Simulation summary

PBE run on trigonal Be₃CrLiS₅ in P3m1 finished: largest atomic moment = 2.51 μB, magnetisation = 0.00 T, lead of parallel spins over the best other order = -55 meV per magnetic atom
r2SCAN run on NbOI3 in C2 finished: electronic permittivity by r2SCAN = 6.50
PBE run on gittinsite (CaO₇Si₂Zr) finished: volume = 12.7 Å³/atom; vs experiment: volume = 12.38 Å³/atom (diffraction)
PBE run on monoclinic GaLaN₂ in P2₁/c finished: formation energy = -0.81 eV/atom
r2SCAN run on tetragonal C₂Nb₃Re₄Ti in P4mm finished: bulk modulus = 287 GPa
r2SCAN run on tetragonal ErPt₂Si₂ in P4/nmm finished: volume = 16.9 Å³/atom
r2SCAN run on orthorhombic B₂Be₂Ir₅Mg in Cmmm finished: density = 14.25 g/cm³, cohesive energy = 6.22 eV/atom, states at Fermi level = 0.32 per eV per atom
PBE run on orthorhombic La₂Mo₃O₁₂ (lanthanum(III) molybdate) in C222 finished: formation energy = -2.48 eV/atom; vs experiment: La2Mo3O12 (monoclinic, C2/c): formation enthalpy = -4324 kJ/mol
r²SCAN+U run on FeSbOF6 in Cc finished: largest atomic moment = 4.04 μB, magnetisation = 0.00 T, lead of parallel spins over the best other order = -5 meV per magnetic atom
PBE run on trigonal Gd₆O₇Se₂ in P3̄m1 finished: computed band gap = 1.58 eV
r2SCAN run on tetragonal AsBaFRu in P4/nmm finished: density = 6.71 g/cm³, energy above competing phases = -13 meV/atom, cohesive energy = 5.11 eV/atom, states at Fermi level = 0.17 per eV per atom
r²SCAN+D4 run on triclinic Cl₆O₃P₂ in P1 finished: density = 1.99 g/cm³
r2SCAN run on tetragonal FeSO₄ (iron(II) sulfate) in I4₁/amd finished: net magnetic moment = 0.00 μB/atom
PBEsol, fully quasi-harmonic run on orthorhombic CaO₆Pt₃ in Cmmm finished: mean linear thermal expansion at 300 K in the full quasi-harmonic approximation by PBEsol = 5.8 10⁻⁶/K
r²SCAN+U run on Zn2MnWO6 in R3 finished: net magnetic moment = 0.00 μB/atom
HSE06 run on tetragonal Bi₃F₅O₄Th in P4 finished: computed band gap = 4.25 eV
r²SCAN+U+V run on LuO₃V perovskite, element: V finished: mean U by linear response in r2SCAN = 5.59 eV, mean V to the ligands by linear response in r2SCAN = 0.85 eV
r2SCAN run on tetragonal Mo₄Sb₄Ta in I4/m finished: computed band gap = 0.00 eV
r2SCAN run on orthorhombic AsMn₃Se₂ in Immm (remark: the magnetic order is undecided) finished: net magnetic moment = 0.00 μB/atom
r2SCAN run on cubic O₃RbW in Pm3̄m finished: shear modulus = 143.3 GPa, Young's modulus = 353 GPa
r²SCAN+U run on tetragonal NiO₂Rb in I4̄2d finished: formation energy = -1.18 eV/atom
r2SCAN run on tetragonal B₅CNa in P4/mmm finished: volume = 9.6 Å³/atom
PBE run on TlCr5Te2Se6 in C2/m finished: formation energy = -0.43 eV/atom
PBE run on cubic CeCo₄Mg in F4̄3m finished: volume = 14.5 Å³/atom